Simulation summary

We ran r²SCAN on Cs<sub>2</sub>PbGeBr<sub>6</sub> (R-3, rhombohedral) (at 3 GPa) (remark: without LO-TO splitting) and found that its highest Γ-point phonon frequency is 185 cm⁻¹.
We ran GGA-PBEsol on ordered In<sub>0.25</sub>Ga<sub>0.75</sub>P<sub>0.5</sub>Sb<sub>0.5</sub> (P-4m2, tetragonal) (-3% biaxial strain in the (001) plane) (remark: without LO-TO splitting) and found that its highest Γ-point phonon frequency is 337 cm⁻¹.
We ran HSE on Ba<sub>2</sub>IrO<sub>4</sub> (I4/mmm, tetragonal) (-0.5% uniaxial strain along [110]) (remark: without LO-TO splitting) and found that its highest Γ-point phonon frequency is 593 cm⁻¹.
We ran HSE on NiAs-type AuSn (+1% uniaxial strain along [11-20], other dimensions held) (remark: without LO-TO splitting) and found that its highest Γ-point phonon frequency is 157 cm⁻¹.
When SrMoO<sub>4</sub> (R-3m, rhombohedral) is calculated with r²SCAN (remark: without LO-TO splitting), the highest Γ-point phonon frequency is 804 cm⁻¹. In the lab, SrMoO4 (I41/a) shows a highest zone-centre phonon of 886 cm⁻¹ (powder, FT-Raman).
We ran HSE on CaAlGa<sub>3</sub>O<sub>7</sub> (P1, triclinic) (-1% uniaxial strain along [010]) (remark: without LO-TO splitting) and found that its highest Γ-point phonon frequency is 880 cm⁻¹.
We ran PET-OMat-S (machine-learned potential) on BaCaSi4 (P-3m1) (remark: without LO-TO splitting) and found that its highest Γ-point phonon frequency is 414 cm⁻¹.
We ran r²SCAN+D3(BJ)-ATM on wurtzite GaP (P63mc) (remark: without LO-TO splitting) and found that its highest Γ-point phonon frequency is 380 cm⁻¹. Experimentally, GaP (zinc blende, F-43m) has a highest zone-centre phonon of 367 cm⁻¹ (Raman spectroscopy).